At the DFT (r2SCAN) level, AlVTi<sub>2</sub>C<sub>2</sub> (P6<sub>3</sub>mc, No. 186) shows a cell volume per atom of 12.0 Å³ per atom.
At the MACE-MPA-0 (machine-learned potential) level, La<sub>2</sub>TeH<sub>4</sub> (R-3m, No. 166) shows a cell volume per atom of 16.8 Å³ per atom.
At the hybrid DFT (HSE06) level, PtMn<sub>3</sub>C (P-4m2, No. 115) (remark: doubtful) shows a cell volume per atom of 13.3 Å³ per atom.
According to hybrid DFT (HSE06), CaYPt4In2 (P-6m2) has a cell volume per atom of 20.3 Å³ per atom.
According to DFT (LDA), SnSTe (P63mc) (+2% uniaxial strain along [1-100]) (remark: doubtful: it relaxed to a cell whose proportions differ from the given one's by over 8%) has a cell volume per atom of 25.1 Å³ per atom.
According to hybrid DFT (HSE06), delafossite copper indium oxide has a cell volume per atom of 13.7 Å³ per atom. Experiment gives it a volume of 13.60 Å³/atom (diffraction).
At the PET-OMat-S (machine-learned potential) level, CuScMg (I4mm, No. 107) shows a cell volume per atom of 18.9 Å³ per atom.
According to DFT (LDA), gallium (Ga) (Cmcm, No. 63) has a cell volume per atom of 17.5 Å³ per atom. In the lab, Ga (Cmcm) shows a volume of 18.68 Å³/atom (257 K, diffraction).
At the SevenNet-l3i5 (machine-learned potential) level, NiCoW<sub>2</sub> (Pmm2, No. 25) shows a cell volume per atom of 13.3 Å³ per atom.
At the DFT (PBEsol) level, GeSn<sub>2</sub>Te<sub>3</sub> (P-3m1, No. 164) shows a cell volume per atom of 29.2 Å³ per atom.
According to CAM-B3LYP, Mg<sub>5</sub>S<sub>3</sub>SeTe (Imm2, No. 44) has a cell volume per atom of 25.3 Å³ per atom.
According to DFT (PBEsol), Ru<sub>2</sub>LiB<sub>2</sub> (P4/mbm, No. 127) has a cell volume per atom of 9.5 Å³ per atom.
At the DFT (LDA) level, ZnCdSi<sub>2</sub>SbP<sub>3</sub> (P1, No. 1) (at 8 GPa) shows a cell volume per atom of 19.5 Å³ per atom.
At the r2SCAN+D3(BJ) level, Ga<sub>3</sub>Sr<sub>3</sub>Ge<sub>2</sub>SbO<sub>14</sub> (P321, No. 150) (+3% biaxial strain in the (0001) plane) shows a cell volume per atom of 13.9 Å³ per atom.
According to r2SCAN+SOC, PtCu2Al (P2/m) has a cell volume per atom of 13.1 Å³ per atom.
At the DFT (r2SCAN) level, ZnCaO<sub>2</sub> (Cmcm, No. 63) shows a cell volume per atom of 12.3 Å³ per atom.
At the r2SCAN+D3(BJ) level, VCa<sub>2</sub>AsO<sub>7</sub> (Cm, No. 8) (+1% uniaxial strain along [100]) shows a cell volume per atom of 14.4 Å³ per atom.
According to DFT (PBEsol), Li$_{6}$YLuAs$_{4}$ (#12) has a cell volume per atom of 16.7 Å³ per atom.
At the r2SCAN+D3(BJ) level, Re4S5Se3 (P3m1) shows a cell volume per atom of 19.0 Å³ per atom.
According to DFT (PBEsol), Ni2Ga2Al (P-3m1) (+1% biaxial strain in the (0001) plane) has a cell volume per atom of 13.7 Å³ per atom.
According to PET-OMat-S (machine-learned potential), Al4 C2 Fe3 Mn1 Y2 (Fmmm, orthorhombic) has a cell volume per atom of 13.9 Å³ per atom.
According to PET-OMAD-S (machine-learned potential), HfSi<sub>2</sub>GeO<sub>8</sub> (Cmm2, No. 35) (at 4.5 GPa) has a cell volume per atom of 9.2 Å³ per atom.
According to hybrid DFT (HSE06), MgRbSbI<sub>6</sub> (P312, No. 149) (at 4 GPa) has a cell volume per atom of 37.5 Å³ per atom.
At the DFT (PBEsol) level, HgPtHf (P2<sub>1</sub>/m, No. 11) shows a cell volume per atom of 18.4 Å³ per atom.